Calculated properties

HSE run on AlNb2Sn3 (space group Fdd2) finished: computed energy gap = 0.0 eV
rMS-RPBEl run on PuAl2 (space group P6/mmm) (remark: not the ground state) finished: computed energy gap = 0.0 eV; vs experiment: PuAl2 (MgCu2 type, Fd-3m): band gap = 0 eV (metallic, no gap)
CAM-B3LYP run on PdPt5S12 (space group C2/m) finished: computed energy gap = 3.7 eV
GGA-PBEsol run on ordered Mg0.5Zn0.5In (space group R-3m) finished: computed energy gap = 0.0 eV
r²SCAN run on AsC2Mn4Ni (space group P-6m2), (11-20) biaxial strain, ε = -0.8% finished: computed energy gap = 0.0 eV
GGA-PBEsol run on GeRu5 (space group Cmmm), lattice fixed to that of Ni5Ge finished: computed energy gap = 0.0 eV
DD-r2SCANH run on C56H62Ge2 (space group P-1) finished: computed energy gap = 2.7 eV
r2SCAN0 run on half-Heusler NiPbTi (space group F-43m) finished: computed energy gap = 1.1 eV
HSE run on Mn3Ga (space group P63/mmc) finished: computed energy gap = 0.0 eV; vs experiment: Mn3Ga (tetragonal DO22, I4/mmm): band gap = 0 eV (a metal, no gap)
optB88-vdW run on FeGaIrPd (space group F-43m) finished: computed energy gap = 0.0 eV
r²SCAN run on Br2Cl2CsY (space group R3m) finished: computed energy gap = 4.5 eV
HISS run on CoGa5Y (space group P4/mmm), lattice fixed to that of UCoGa5 finished: computed energy gap = 0.0 eV; vs experiment: unstrained CoGa5Y (P4/mmm): band gap = 0 eV (a metal, no gap)
HSE12s run on Sr6In2O (space group Fm-3m), +1% uniaxial strain along [111], other dimensions held finished: computed energy gap = 0.0 eV
PBEsol+DMFT run on Fe2Mn5Ni3 (space group P4/mmm) finished: computed energy gap = 0.0 eV
HSE run on Al7As2Sb5 (space group R3m), (0001) biaxial strain, ε = +1% finished: computed energy gap = 1.1 eV
WC run on Au2CdGeS4 (space group Pmn21), +1.6% biaxial (100) strain at constant perpendicular cell length finished: computed energy gap = 1.1 eV